DFT results

In experiments on ZrO2 (P21/c), the band gap is 5.5 eV. When baddeleyite (zirconia) is calculated with B3LYP, the calculated maximum gap around the Fermi energy is 5.534 eV and the calculated occupied-unoccupied gap is 5.534 eV.

When the neutral niobium vacancy in NbTaLi2O6 [R3, No. 146] (40-atom simulation cell) is calculated with PBE, the maximum site-projected spin moment is 0.815 Bohr magnetons.